First-principles data

When ordered In0.5Al0.5P in R-3m, #166 is calculated with DFT (PBEsol), the formation energy is -0.19 eV atom⁻¹.

When DyCoGa in Pnma, #62 is calculated with DFT (PBE), the formation energy is -0.50 eV atom⁻¹.

We ran rVV10 on InCuS in Pma2, #28 and found that its volume per atom is 24.4 Å^3/atom.

We ran DFT (PBEsol) on TaVS5 in Pm, #6 (under 3 GPa) and found that its maximum distance from S to its first-shell neighbors is 2.371 Å and its volumetric change is -5.657 %.

We ran PET-OMat-S (machine-learned potential) on HfRh3 in Pm-3m, #221 and found that its volume per atom is 15.3 Å^3/atom. Measurements on it find a volume of 14.96 Å³/atom (diffraction).

When ordered In0.25Al0.75P in P3m1, #156 is calculated with GFN1-xTB (tight binding), the volume per atom is 22.7 Å^3/atom.

We ran DFT (PBEsol) on Mg3ZnO4 in C2/m (-2.4% biaxial strain in the (001) plane) and found that its E(ε) − E(0) is 12.71 meV atom⁻¹ and its mean biaxial stress (tension positive) is -9.162 GPa.

We ran DFT (PBE) on Sr2Mn2O5 in P4/mmm, #123 (spin-restricted) and found that its volume per atom is 12.1 Å^3/atom. In the lab, Sr2Mn2O5 (Pbam) shows a volume of 12.58 Å³/atom (diffraction).

When Y2Al2BN5 in R3m is calculated with vdW-DF-cx, the calculated lowest direct band-gap energy E_dir is 1.708 eV.

When TiO2 in P3221 (on the lattice of SnO2) is calculated with DFT (PBEsol), the calculated lowest direct band-gap energy E_dir is 3.514 eV. Experiment gives unstrained TiO2 (anatase, I41/amd) a smallest direct gap of 3.5 eV.

When InGa2N3 in Cm, #8 (biaxially strained by +1% in the (100) plane) is calculated with GFN1-xTB (tight binding), the volume per atom is 14.4 Å^3/atom.

When BiSbSeTe2 in Cm (+2% biaxial strain in the (001) plane) is calculated with PBE+D3(BJ) (remark: doubtful: the gap is so narrow that the bands may be inverted), the CBM effective mass is 0.11 m_e.

When Al2CS in R3m (+1% uniaxial strain along [1-100], other dimensions held) is calculated with DFT (PBEsol), the min. optical phonon freq. at Γ (imag. as negative) is 143.4 1/cm.

When ordered Sn0.5Ge0.5O in P4/nmm, #129 is calculated with rev-vdW-DF2, the volume per atom is 16.0 Å^3/atom.

We ran AM05 on tetragonal lead titanate in P4mm, #99 (+0.8% [110] uniaxial strain) (remark: doubtful: it relaxed to a cell whose proportions differ from the given one's by over 8%) and found that its E(ε) − E(0) is 0.421 meV atom⁻¹ and its uniaxial stress σ (positive in tension) is 1.173 GPa.

We ran PBE+U on Mn2Fe2V2O9 in P-3c1, #165 and found that its formation energy is -2.09 eV atom⁻¹.